| Formula | Space group | Case | experimental value | Theory | Remark | Result |
|---|---|---|---|---|---|---|
| Rb2PbO3 (rubidium lead oxide) | Cmc21 | Al_Pb, 1 of 6 replaced | - | DFT (PBE) | doubtful | substitution energy -3.30 eV |
| C54 TiSi2 | Fddd | As_Si, doped at 1 in 24, biaxially strained by +2.4% in the (001) plane | - | DFT (r2SCAN) | doubtful: it includes the strain energy of another functional's geometry | substitution energy -0.22 eV |
| W3MoSi8 (tungsten molybdenum silicide) | Immm | (010) face, film 7.9 angstroms in thickness | - | DFT (r2SCAN) | doubtful: it includes the strain energy of another functional's geometry | surface energy 2.55 J/m² |
| (110) anatase-type ZrO2 surface | - | film 7.1 angstroms in thickness | ZrO2 (monoclinic, P21/c): mean surface energy = 1.9 J/m² (surface enthalpy, derived from calorimetric data) | rSCAN | doubtful: it includes the strain energy of another functional's geometry | surface energy 1.82 J/m² |
| HfWN2 (hafnium tungsten nitride) | P-6m2 | P_N, 1 of 18 replaced | - | DFT (PBE) | - | density of states within about 0.4 eV of the Fermi level 0.353 states/eV per atom |
| PdNaCsI2Br4 | I-4m2 | - | - | DFT (r2SCAN) | - | formation energy -1.09 eV per atom |
| (100) Ga3P2As surface | Imm2 | film 3.9 angstroms in thickness | - | PBEsol+D3 | doubtful: it includes the strain energy of another functional's geometry | surface energy 0.85 J/m² |
| HfC (hafnium carbide) | - | (001) surface slab, approximately 12 Å thick, with Zr on the outermost Hf sites | - | DFT (PBE) | - | work function 4.00 eV |
| BaLa2HfO6 (barium lanthanum hafnium oxide) | - | (001) surface slab, ≈9-Å-thick layer with the outermost La substituted by Bi, indices in the ordered crystal's lattice basis | - | DFT (PBEsol) | - | mean distance to the nearest neighbour 2.160 Å; height between the outermost atoms 7.764 Å; distance from a replaced site to the nearest atom of the rest of the film 2.143 Å |
| YSeH | P-6m2 | (11-20) surface, 3.8 Å film | - | PW91 | - | electron affinity 4.80 eV |
| GaS (gallium sulfide) | R-3m | two-dimensional crystal, 3 monolayers | GaS (P63/mmc): ionisation energy = 6.5 eV (ultraviolet photoemission in ultrahigh vacuum) | PBE+D3(BJ) | - | ionization potential 5.79 eV |
| Al2Cu | Pmmm | (110) surface, 6.5 Å film | - | AM05 | - | density of states within about 0.2 eV of the Fermi level 0.412 states/eV per atom |
| TaNbC2 | P-6m2 | - | - | PW91 | - | density of states within about 0.4 eV of the Fermi level 0.383 states/eV per atom |
| Ga2In2TeSe3 | - | two-dimensional crystal | - | DFT-LDA | doubtful: it includes the strain energy of another functional's geometry | energy of mixing from InGaSe2 and InGaTe2 as such sheets -2.051 meV/atom |
| Sc2TiSiO7 | Cm | (010) surface, 4.3 Å film | - | hybrid DFT (HSE06) | - | theoretical band gap 4.85 eV |
| HfTa2C3 | I4/mmm | Mo substituting for Hf, 1 in 5 | - | DFT (PBEsol) | - | density of states within about 0.4 eV of the Fermi level 0.306 states/eV per atom |
| intermetallic Fe3Co2Ni | P4/mmm | - | - | DFT (r2SCAN) | - | density of states within about 0.4 eV of the Fermi level 0.709 states/eV per atom; spin polarisation near the Fermi level -62.06 %; largest spin moment on one atom 3.131 μB |
| L10 NiCu | P4/mmm | (110) surface, 10.5 Å film | - | DFT (PBE) | - | surface energy 2.17 J/m² |
| Te | P4/mmm | Se_Te (site 1 of 2), Se doping level: 12.5% | - | PBE+D3(BJ) | - | density of states within about 0.4 eV of the Fermi level 0.559 states/eV per atom |
| GaIn3Se3S | P3m1 | Sb_Se (site 2 of 3), 16.7% Sb-doped, at a (0001) biaxial strain of -1.5% (ordered structure's axes) | - | PBE+D3(BJ) | doubtful | net spin moment of the cell 0.184 μB; largest spin moment on one atom 0.063 μB |
| GaAlN2 (gallium aluminum nitride) | P3m1 | N_Al^{×}, supercell size: 36 atoms, reference: pure elements | - | DFT (PBEsol) | - | formation energy 9.03 eV |
| Ta2O5 (tantalum oxide) | Cmmm | (110) face, film 3.7 angstroms in thickness | bulk Ta2O5 (phase not stated): band gap = 4.0 eV (approximate) | PBE0@PBE | - | theoretical band gap 5.44 eV |
| (001) intermetallic Ni2Cu3 surface | C2/m | film 12.0 angstroms in thickness | - | EAM (force field) | - | surface energy 2.07 J/m² |
| Y2ScGaN4 (yttrium scandium gallium nitride) | Cm | (010) face, film 8.1 angstroms in thickness | - | rev-vdW-DF2 | - | ionization potential 3.69 eV |
| BaRu2P2 (barium ruthenium phosphide) | I4/mmm | (101) face, film 11.4 angstroms in thickness | - | DFT (PBE) | doubtful: it includes the strain energy of another functional's geometry | surface energy 1.37 J/m² |
| CrCl3 | P3212 | neutral Cr vacancy (site 2 of 2), 24-atom cell | undoped CrCl3 (monoclinic layered, C2/m): optical gap = 3.1 eV (optical transmission) | DFT-LDA | doubtful | theoretical widest gap near the Fermi level 0.596 eV |
| intermetallic Li3Pb | Fm-3m | V_Pb^{×}, in the lead-rich limit, using a cell of 32 atoms | - | DFT (PBEsol) | - | formation energy 1.49 eV |
| SiC4 | R3m | V_C^{×} (site 1 of 8), supercell of 40 atoms | - | PBE+D3 | doubtful | net spin moment of the cell 0.125 μB; largest spin moment on one atom 0.016 μB |
| HfNb3Ti2C6 | C2/m | (100) surface, 6.6 Å film | - | AM05 | doubtful: it includes the strain energy of another functional's geometry | surface energy 1.81 J/m² |
| In2SeS | R3m | sheet, 1 layer | - | PBE+D3 | doubtful | ionization potential 6.43 eV |
| LiAsSe2 | C2/m | V_Se^{×} (6-fold site), supercell size: 32 atoms, reference: pure elements | - | PET-OMAD-S (machine-learned potential) | - | formation energy 1.17 eV |
| YSb | F-43m | Zr substituting for Y, 1 in 16 | - | DFT (PBEsol) | doubtful | net spin moment of the cell 0.485 μB; largest spin moment on one atom 0.047 μB |